Calculated properties

Pd2Be5B (space group R3m)
functional: r²SCAN
mean atomic volume: 9.6 Å3/atom

C14 HfAl2 (space group P63/mmc)
functional: r²SCAN
mean atomic volume: 17.1 Å3/atom

ScNiSi (space group C2/m)
functional: r²SCAN
mean atomic volume: 14.8 Å3/atom
lab value: ScNiSi (Pnma): volume = 14.81 Å³/atom (diffraction)

P2S8 (space group P1)
functional: r²SCAN+D4
mean atomic volume: 24.3 Å3/atom

CsTiBO4 (space group F-43m)
functional: HSE06
mean atomic volume: 15.6 Å3/atom

barium hexachloroplatinate (space group R-3)
functional: r²SCAN
mean atomic volume: 25.3 Å3/atom

Na2FeF4 (space group Cmmm)
functional: r²SCAN+rVV10
mean atomic volume: 13.7 Å3/atom

rubidium niobate (space group I4/mmm), non-spin-polarized
functional: r²SCAN
mean atomic volume: 34.1 Å3/atom
lab value: RbNbO3 (P-1): volume = 17.27 Å³/atom (diffraction)